Benchmark for LaPd2Si2 (I4/mmm)

Lattice constant a
- calculated, PBEsol: 4.246 Å
- calculated, PBE: 4.304 Å
- experiment: 4.284 Å (ThCr2Si2-type tetragonal, powder X-ray diffraction)

Lattice constant c
- calculated, PBEsol: 9.89 Å
- calculated, PBE: 9.974 Å
- experiment: 9.862 Å (ThCr2Si2-type tetragonal, powder X-ray diffraction)

Band gap
- calculated, WC: 0.00 eV
- calculated, RPBE: 0.00 eV
- calculated, r2SCAN: 0.00 eV
- calculated, LAK: 0.00 eV
- calculated, PBEsol: 0.00 eV
- calculated, MS2: 0.00 eV
- calculated, LDA: 0.00 eV
- calculated, PBE: 0.00 eV
- calculated, PW91: 0.00 eV
- calculated, r²SCAN+rVV10: 0.00 eV
- experiment: 0 eV (a metal, no gap)